Calculated properties

With r²SCAN+rVV10, we obtain for RbI$_2$Br (P2$_1$3) an average volume per atom of 41.3 Å³ per atom.
Calculations on CrN (P4$_2$/mmc) with r²SCAN yield a maximum atomic magnetic moment μ$_{max}$ of 2.15 μB, a saturation magnetization of 0.00 T, an absolute value of the spin polarization at E$_F$ of 0.0 % and an energy of the lowest non-ferromagnetic order relative to the ferromagnetic state of -59 meV per magnetic atom. In experiments on CrN (orthorhombic antiferromagnetic, Pnma), the ordered moment is 2.36 μB (for Cr, neutron diffraction).